Q: What does r2SCAN give for Ga$_3$AlN$_3$As [R3m]?
A: The atomic volume is 13.6 Å³/atom.

Q: What does PBEsol give for Cu2HgGeSSe3 [Cm]?
A: The atomic volume is 21.9 Å³/atom.

Q: What does GFN1-xTB (tight binding) give for In4As3Bi [P-43m]?
A: The atomic volume is 31.4 Å³/atom.

Q: What does Stillinger-Weber (force field) give for ordered HgS$_{0.75}$Te$_{0.25}$ [Amm2]?
A: The atomic volume is 27.0 Å³/atom.

Task: estimate the PET-OMAD-S (machine-learned potential) result for MgY$_2$In [Fm$\bar{3}$m].
Answer: atomic volume 25.7 Å³/atom

Task: estimate the PBEsol+D3 result for SrGaAlTe$_4$ [P4/nbm].
Answer: atomic volume 31.3 Å³/atom

Q: What does r2SCAN give for Mg$_2$CoSn [P6$_3$/mmc]?
A: The atomic volume is 18.1 Å³/atom.

Task: estimate the rigid-ion Morse (force field) result for CaMg3O4 [Cmmm].
Answer: atomic volume 10.6 Å³/atom

Task: estimate the r²SCAN+SOC result for HfTa$_2$C$_2$ [Immm].
Answer: atomic volume 13.6 Å³/atom

Q: What does r²SCAN+rVV10 give for SrPbCl$_2$I$_2$ [P$\bar{1}$]?
A: The atomic volume is 35.5 Å³/atom.

Task: estimate the HSE06 result for ordered Y$_3$ZnAl$_{0.5}$In$_{1.5}$ [I4mm].
Answer: atomic volume 24.8 Å³/atom

Q: What does PBEsol give for SrTiIrIn [F$\bar{4}$3m]?
A: The atomic volume is 19.1 Å³/atom.

Q: What does LDA give for Sb$_2$O$_3$ [Fdd2]?
A: The atomic volume is 21.6 Å³/atom.
Experimentally, Sb2O3 (Fd-3m) has a volume of 17.10 Å³/atom (diffraction).

Task: estimate the r2SCAN result for ScCuSi [P6$_3$/mmc].
Answer: atomic volume 15.9 Å³/atom

Task: estimate the vdW-DF-cx result for SrN3Cl [P21/m].
Answer: atomic volume 16.5 Å³/atom

Task: estimate the PBEsol result for Sc$_4$InAlN$_6$ [C2/m].
Answer: atomic volume 10.9 Å³/atom

Q: What does PBEsol give for cubic perovskite BaOsO$_3$ (at 12 GPa)?
A: The atomic volume is 12.1 Å³/atom.

Q: What does LDA give for ordered ZrS$_2$Br$_{1.5}$Cl$_{0.5}$ [P1]?
A: The atomic volume is 23.6 Å³/atom.

Task: estimate the r2SCAN result for TaNb$_2$V$_2$ [Cmcm].
Answer: atomic volume 16.2 Å³/atom

Task: estimate the r2SCAN result for W$_3$Pt$_6$Co$_2$Cu [Cmmm].
Answer: atomic volume 14.5 Å³/atom

Q: What does PBEsol give for NbW$_3$ [P4/mmm]?
A: The atomic volume is 16.1 Å³/atom.

Q: What does MACE-MPA-0+D3(BJ) (machine-learned potential) give for SrAl$_2$Te$_4$ [P4/nbm]?
A: The atomic volume is 32.2 Å³/atom.

Q: What does rVV10 give for TiF [R$\bar{3}$m] (at 3 GPa)?
A: The atomic volume is 12.8 Å³/atom.

Q: What does EAM (force field) give for TiFe$_4$Au [F$\bar{4}$3m]?
A: The atomic volume is 13.3 Å³/atom.